Formula	Symmetry	System	Functional	Theoretical least direct gap [eV]	measured
CuInTe2	I-42d	on the r2SCAN+rVV10 structure	PBE0	1.60	band gap = 1.06 eV